First-principles data

According to vdW-DF3-opt2, monoclinic Bi2CuS3Cl [Cm] has a cell volume per atom of 25.2 Å^3/atom.
As measured, Cs2SiF6 (Fm-3m) has a volume of 19.52 Å³/atom (diffraction). According to DFT (r2SCAN), cubic Cs2SiF6 [Fm-3m] has a cell volume per atom of 19.5 Å^3/atom.
According to DFT (r2SCAN), τ-Ni20AlB14 has a formation energy per atom of -0.28 eV per atom.
At the DFT (r2SCAN) level, orthorhombic Ta2CoC2 [Immm] shows a largest local moment of 0.19 Bohr magnetons, a saturation magnetization of 0.06 T, an abs(P(EF)) of 3 % and a magnetic energy difference ΔE = E_other − EFM (lowest-energy other order) of 0.0 meV per magnetic atom.
At the hybrid DFT (HSE06) level, tetragonal KAuSe2 [P4/mbm] shows a calculated smallest direct band-gap energy Eg,dir of 2.02 eV, a crystallographic density Dx of 5.71 g cm⁻³ and an energy relative to competing phases of -16 meV atom⁻¹.
As measured, Rb2CrF5 (Pnma) has a volume of 16.11 Å³/atom (diffraction). At the DFT (r2SCAN) level, orthorhombic Rb2CrF5 [Cmcm] shows a cell volume per atom of 18.6 Å^3/atom.
According to r²SCANh, NaMnO2 [C2/c] has a formation energy per atom of -2.04 eV per atom.
According to r²SCAN+D4, (SCl2)(POCl3) [P-1] has a crystallographic density Dx of 2.06 g cm⁻³ and an energy relative to competing phases of 41 meV atom⁻¹.